Computed values

GGA-PBEsol predicts that the point defect Au_Fe (site 2 of 4) in cubic Fe₁₃Ge₃ (space group Pm3̄m) (1 in 26) has a density of states N(E) averaged over approximately EF ± 0.4 eV of 0.953 states/eV per atom, a spin polarization near EF of -8.14 % and a largest on-site spin moment of 2.535 μ_B. HSE06+D3(BJ) predicts that the neutral point defect Va_Br in trigonal vanadium(II) bromide (VBr₂) (space group P3̄m1) (27-atom cell) (remark: not the ground state) has a computed maximum gap around the Fermi energy of 2.150 eV, a computed E_gap (HOMO-LUMO) of 2.150 eV, a total magnetic moment per cell of 28 μ_B and a largest on-site spin moment of 2.833 μ_B. r²SCAN predicts that monoclinic LiAgCu₁₆ (space group C2/m) has a theoretical density of 8.824 g cm⁻³, a mean NN distance of 2.500 Å, a unit cell dimension a of 8.458 Å, a unit cell dimension b of 7.687 Å, a length of lattice vector c of 7.222 Å and a ∠(a, c) of the conventional cell of 114.9 degrees. MACE-MPA-0 (machine-learned potential) predicts that a neutral Hg-on-Sn antisite in Cu2HgSnSe3Te (space group Cm) (32-atom cell, from the pure elements) has an E_form of 0.8 eV. HSE gives the neutral point defect Va_Sr in hexagonal BaSr₂Ag₆ (space group P6/mmm) (27-atom cell) a density of states N(E) averaged over approximately EF ± 0.4 eV of 0.327 states/eV per atom. rVV10 gives a two-dimensional structure of monoclinic TaSn₂S₄Se₂ (space group C2/m) (2 layers) a computed bandgap energy of 0.0 eV. HSE gives Ga substituting for Sn in ZrIrSn (space group P-62c) (1 in 12) a density of states N(E) averaged over approximately EF ± 0.4 eV of 0.252 states/eV per atom. PET-OMat-S (machine-learned potential) predicts that the (010) surface of Sc6NiZn5 (space group Cmmm) (20.8 Å film) has a surface energy per unit area of 1.2 J/m2. r²SCAN gives monoclinic CuAu₃In₅Sn₃ (space group Cm) a mean Au–neighbor distance (8 nearest neighbors) of 2.864 Å and a mean Cu–neighbor distance (8 nearest neighbors) of 2.768 Å. DFT-LDA predicts that a (001) slab of RuNiSi (about 10 Å thick (on the ordered crystal's own axes)) has a vacuum work function of 5.0 eV. r²SCAN predicts that orthorhombic TaNbO₅ (space group Pmc2₁) has a cell volume per atom of 17 A^3/atom. HSEsol predicts that the tetragonal La₄YCu₅(110) surface (space group P4/mmm) (10.0 Å film) has a vacuum work function of 2.9 eV. GGA-PBEsol predicts that monoclinic PdNi₄ (space group C2/m) has a unit cell dimension a of 8.342 Å, a unit cell dimension b of 2.553 Å, a length of lattice vector c of 6.164 Å, a theoretical density of 10.02 g cm⁻³, a mean NN distance of 2.441 Å and a ∠(a, c) of the conventional cell of 120.5 degrees. GGA-PBEsol gives NiAs-type cobalt monoantimonide a computed bandgap energy of 0.0 eV. HSE12 gives the low-cristobalite beryllium fluoride(001) surface (6.6 Å film) a computed bandgap energy of 9.7 eV. r²SCAN predicts that the tetragonal Li₂PbGeSe₄(100) surface (space group I4̄2m) (10.3 Å film) has an ionization potential of 6.1 eV. r²SCAN predicts that the tetragonal RhPdZnGa(110) surface (space group P4mm) (12.9 Å film) has a vacuum work function of 4.8 eV. PET-OMat-S (machine-learned potential) gives the (110) surface of MgSc3Ni2 (space group P4/mmm) (6.7 Å film) a surface energy per unit area of 1.1 J/m2. TM gives a (110) slab of TaAu₂Cu (about 8 Å thick, with Ag for the outermost Au) a density of states N(E) averaged over approximately EF ± 0.2 eV of 0.715 states/eV per atom. HISS gives the monoclinic ordered Hg₀.₂Zn₀.₈S₀.₆Te₀.₄(010) surface (space group Cm) (6.1 Å film) a computed bandgap energy of 2.9 eV. MEAM (force field) gives tetragonal CoPt₃ (space group I4/mmm) a cell volume per atom of 14 A^3/atom. Measurements on CoPt3 (Pm-3m) find a volume of 14.06 Å³/atom (diffraction). SevenNet-l3i5 (machine-learned potential) predicts that the monoclinic NaCdSbS₃(110) surface (space group C2/c) (8.5 Å film) has a surface energy per unit area of 0.2 J/m2. r2SCAN+D3(BJ) predicts that the neutral point defect Cdᵢ in hexagonal cesium cadmium bromide (30-atom cell, from the pure elements) (remark: doubtful: it includes the strain energy of another functional's geometry) has an E_form of 1.7 eV. MS1 gives the point defect Mg_Cu in tetragonal KCuH₂ (space group I4̄2d) (1 in 8) a largest on-site spin moment of 0.033 μ_B.